C17H10FN3O2 [P-1, No. 2], pressure: 3 GPa by HSE06+D3(BJ) (remark: doubtful: the cell isn't fully relaxed) → calculated band-gap energy 3.1 eV
FePt [R-3m] by RPA@PBEsol (remark: doubtful: it includes the strain energy of another functional's geometry) → enthalpy of formation -0.3 eV/atom [expt.: FePt (P4/mmm): formation enthalpy -0.2384 eV/atom (high-temperature direct synthesis calorimetry)]
BaAg2Ge2 [I4/mmm], +2.4% uniaxial strain along [100] by r2SCAN → average volume per atom 23 Å3/atom [expt.: unstrained BaAg2Ge2 (I4/mmm): volume 22.42 Å³/atom (diffraction)]
TaPdCuIn [F-43m, No. 216] by MS-PBEl → N(E) within ~0.2 eV of EF 0.451 states/eV per atom, mean carrier speed at the Fermi energy 4.685 10⁵ m/s